First-principles data

r2SCAN+D4 run on zinc-blende boron monoarsenide finished: atomic volume = 13.5 A^3/atom [experiment: volume 13.63 Å³/atom (diffraction)]
DFT (r2SCAN) run on monoclinic AgCNS, pressure: 8 GPa finished: atomic volume = 14.7 A^3/atom [experiment: AgCNS (C2/c) at ambient pressure: volume 17.71 Å³/atom (diffraction)]
DFT (PBEsol) run on ordered In0.5Ga0.5S in P21/m finished: atomic volume = 26.7 A^3/atom
DFT (PBEsol) run on Pb3MgS2Se2 in R-3m finished: atomic volume = 24.9 A^3/atom
DFT (r2SCAN) run on YAgS2 in P-421m finished: atomic volume = 21.9 A^3/atom
DFT (r2SCAN) run on Ba2AlBiO6 in Fm-3m finished: atomic volume = 13.4 A^3/atom
DFT (PBEsol) run on Li2HgSiTe4 in I-42m finished: atomic volume = 29.6 A^3/atom
hybrid DFT (HSE06) run on LiTlSSe in Cc finished: atomic volume = 25.4 A^3/atom